crystal  symmetry  case  theory  remark  result  experimental value
Ba2Er2O5  C2/m  +2.25% biaxial strain in the (010) plane  DFT-r2SCAN  -  magnetization M 0.67 μB per atom  -
MgTi2Pd3  No. 123  -  PET-OMat-S (machine-learned potential)  -  formation energy -0.59 eV atom⁻¹  -
TiRh5  No. 65  uniaxial strain ε = +2% along [001]  HISS  -  theoretical band-gap energy 0.00 eV  -
RuRh3Pt4  No. 123  constrained to the RuRh3Al4 lattice  DFT-HSE06  -  density of electronic states g(E) within roughly 0.2 eV on either side of the Fermi level 0.697 states/eV per atom  -
NiSi  No. 194  -  BEEF-vdW  -  formation energy 0.03 eV atom⁻¹  NiSi (Pnma): formation enthalpy = -86.3 kJ/mol
Sc6WO12  No. 148  -  DFT-PBEsol  without LO-TO splitting  maximum zone-center phonon frequency (no LO-TO splitting) 823 cm⁻¹  -
GaInAsSb  No. 25  -  DFT-r2SCAN  -  Hill shear modulus 30.56 GPa; Hill-averaged Young's modulus 77.21 GPa; Hill-averaged Poisson ratio 0.263; Vickers hardness (empirical model) 4.615 GPa; vL (polycrystal) 4.153 km/s; polycrystalline transverse sound velocity 2.355 km/s  -
AuCu4In  No. 156  -  DFT-r2SCAN  doubtful  density of electronic states g(E) within roughly 0.2 eV on either side of the Fermi level 0.267 states/eV per atom  -
Ba2SrRuO6  I4/m  -1.5% biaxial strain in the (001) plane  DFT-HSE06  not the ground state; doubtful  theoretical band-gap energy 0.74 eV  -
GeVAsO6  No. 149  -  DFT-PBEsol  -  volume per atom 10.9 Å^3/atom  -
Ga2AlP2As  No. 156  (0001) plane strained biaxially by +3.6%  DFT-PBEsol  -  volume per atom 22.2 Å^3/atom  -
LiTiRhPb  No. 216  P = 2.5 GPa  DFT-HSE06  -  theoretical band-gap energy 1.54 eV  -
Hf6CNO  P312  -  DFT-r2SCAN  -  a-axis lattice constant 5.608 Å; unit-cell edge length c 5.136 Å; ρ_calc 13.21 g/cm^3; average nearest-neighbor distance 2.250 Å; smallest first-neighbour distance of oxygen 2.291 Å; distance from O to its farthest first-shell neighbor 2.291 Å  -
HfTaNbRu3  P4mm  -  MACE-MPA-0 (machine-learned potential)  -  Hill shear modulus 44.09 GPa; Hill-averaged Young's modulus 122.2 GPa; c11 266.4 GPa; c12 128.0 GPa; c13 153.8 GPa; c33 210.2 GPa  -
PtCl3I  No. 12  -  LC-ωPBE+SOC  -  theoretical band-gap energy 5.87 eV  -
La2Cu2GeZn  No. 187  -  PET-OMat-S (machine-learned potential)  -  formation energy -0.46 eV atom⁻¹  -
Sc3Ir2In3  No. 189  constrained to the Ti3Ir2In3 lattice  DFT-r2SCAN  -  phonon resistivity ρph perpendicular to c at T = 300 K 31.90 μΩ·cm; 300 K lattice-scattering resistivity along c 13.90 μΩ·cm; total EPC strength λ 0.372; electronic mean free path at T = 300 K 6.743 nm  -
Ca2Bi2O7  No. 2  -  PBEsol+U  doubtful  harmonic mean of the directional hole effective masses 3.231 m₀  -
Nb3WO8  No. 221  uniaxial strain ε = +2.4% along [111]  SevenNet-l3i5 (machine-learned potential)  -  ΔE vs. the undeformed cell 1.680 meV per atom; uniaxial tensile stress (negative in compression) 2.181 GPa  -
MoO3  No. 173  (10-10) plane strained biaxially by +1.2%  r²SCAN+SOC  -  ΔE vs. the undeformed cell 2.010 meV per atom; mean biaxial stress (tension positive) 2.154 GPa  -
RuRh2Pd  No. 123  -  DFT-PBEsol  -  theoretical band-gap energy 0.00 eV  -
BaCuSn  No. 129  constrained to the CaCuSn lattice  DFT (LDA)  doubtful  density of electronic states g(E) within roughly 0.2 eV on either side of the Fermi level 0.463 states/eV per atom  -
Ni3Cu2Ge  No. 65  -  DFT-PBEsol  without LO-TO splitting  maximum zone-center phonon frequency (no LO-TO splitting) 281 cm⁻¹  -
GaAl6BN8  No. 216  P = 1.5 GPa  DFT-PBEsol  -  volume per atom 9.9 Å^3/atom  -